Simulation summary

At the DFT-HSE06 level, Cs₂Cd₃Se₄ in Ibam shows a computed energy band gap of 2.59 eV.

Measurements on YNi4B (P6/mmm) find a band gap of 0 eV (a metal, no gap). According to DFT-r2SCAN, YNi4B in Imma has a computed energy band gap of 0.00 eV.

At the DFT-r2SCAN level, SrPdSn in Pnma shows a computed energy band gap of 0.00 eV.

At the DFT-HSE06 level, SrHf(BO₃)₂ in P2₁/m shows a computed energy band gap of 5.84 eV.

According to r²SCAN+rVV10, BaPt4Zn4 in I4/m (no spin) has a computed energy band gap of 0.00 eV.

According to DFT-HSE06, RbInH₄ in I4₁/a has a computed energy band gap of 5.14 eV.

According to DFT-PBE, Rb2TiSe3 in Cmcm has a computed energy band gap of 0.84 eV.

At the DFT-HSE06 level, Cd3Sb2 in P-1 shows a computed energy band gap of 0.29 eV.

At the DFT-r2SCAN level, Mn₂RuO₄ in P4₁ shows a computed energy band gap of 0.52 eV.

According to r²SCAN+rVV10, CsTlBr3 in Fm-3m has a computed energy band gap of 0.39 eV.

According to r²SCAN+rVV10, Pb2TeCl2 in P-3m1 has a computed energy band gap of 1.71 eV.

When AgBiS2 (alloy, Fm-3m) is measured, the band gap is 0.79 eV (photothermal deflection spectroscopy). According to DFT-HSE06, AgBiS₂ in P3̄1m has a computed energy band gap of 0.67 eV.

At the DFT-HSE06 level, CsLa2CuSe6 in C2/m shows a computed energy band gap of 1.50 eV.

As measured, Pb3Se2Br2 (cubic) has a band gap of 1.48 eV. According to HSEsol, Pb₃Se₂Br₂ in C2/m has a computed energy band gap of 1.57 eV.

At the DFT-r2SCAN level, Ba₄Ir₄CdTl in Pmmm shows a computed energy band gap of 0.00 eV.

According to DFT-HSE06, AgReO4 in I41/a has a computed energy band gap of 4.20 eV.